Calculated properties

compound; space group; system; method; remark; magnetic moment [Bohr magnetons per atom]; expt.
InFeO3; Pm-3m; on the lattice of LaFeO3; PBE+U; -; 0.89; -
Nb3MoS4Se4; P3m1; -; PBE+D3(BJ); -; 0.02; -
NiCo3SiGe; P3m1; -; PBEsol; -; 0.16; -
Cr4Mn3O6F6; I-43m; -; PBE+U; -; 1.42; -
InCu2Co; P2/m; keeping the CoCu2Al lattice; revTPSS; -; 0.00; -
SnMnBa2O6; P-3m1; uniaxial [0001] strain of +0.5%; PBE; -; 0.30; -
AlMn2Nb; Fm-3m; -; PBE; -; 0.50; -
MnFeAsCl; Pmm2; -; rev-vdW-DF2; -; 0.96; -
ordered W0.5Mo0.5Co3; P-6m2; -; PBEsol; -; 0.19; -
MnReYbSb2; P3m1; uniaxial [0001] strain of +1.5%; RPBE; -; 0.49; -
scheelite-type RuKO4; -; -; HSE06; -; 0.17; -
Al2CoIr; P4/mmm; uniaxial [001] strain of +2.4%; PBE; -; 0.07; -
RuPdCoFe; Pmmm; keeping the FeCoPdNi lattice; PBE; -; 0.93; -
Fe3Mo3ZrGe6; Cmm2; [010], [100] shear strain component = +3.6%; rev-vdW-DF2; not the ground state; 0.53; -
Ni3Si; Pm-3m; on the lattice of Ni3Ge; PBE; -; 0.00; -
CoIrSr2O6; I4/m; -; optB88-vdW; -; 0.55; -
CoPt3AgCd3; P4mm; -; r2SCAN; -; 0.25; -
RbMn2F7; Cmmm; -; r2SCAN; -; 0.00; -
CuNi2Co; R3m; -; PBEsol; -; 0.65; -
Ni; -; -; PBE; -; 0.63; saturation moment per atom = 0.6 μB (bulk value)
Fe2Co3Ni3; P-4m2; -; r2SCAN; -; 1.64; -
Ni2H; R-3m; uniaxial [0001] strain of -0.5%; PBE; -; 0.14; -
Sn2CoMnO6; R3; (0001) in-plane biaxial strain of -2.4%; PBEsol; -; 0.19; -
Fe; I4/mmm; -; LDA; -; 0.00; Fe (bct, I4/mmm): saturation moment per atom = 2.2 μB (40 K, 0.8 nm film on MgO(001), Au capped, polarised neutron reflection)
FeKSe2; C2/c; -; LDA; -; 0.00; -
L10 PtFe; -; (001) in-plane biaxial strain of -1%; r2SCAN; -; 1.75; unstrained PtFe (P4/mmm): net moment = 1.7 μB/atom
TlPr3; Pm-3m; keeping the La3Tl lattice; PBE; -; 2.12; unstrained TlPr3 (Pm-3m): saturation moment per atom = 0.563 μB (approximate value, per Pr atom)
Mn4ScNaAs4; C2/m; +2% (010) biaxial strain, out-of-plane dimension fixed; PBEsol; -; 0.73; -
AlCuRbN2; P-4m2; -; HSEsol; -; 0.20; -
HfZr2Cr; Pmmm; -; PBEsol; -; 0.44; -
NbSn2VSe8; P2/m; keeping the VSn2NbS8 lattice; PBE+D3(BJ); -; 0.10; -
AgNi; R-3m; -; PBE; -; 0.14; -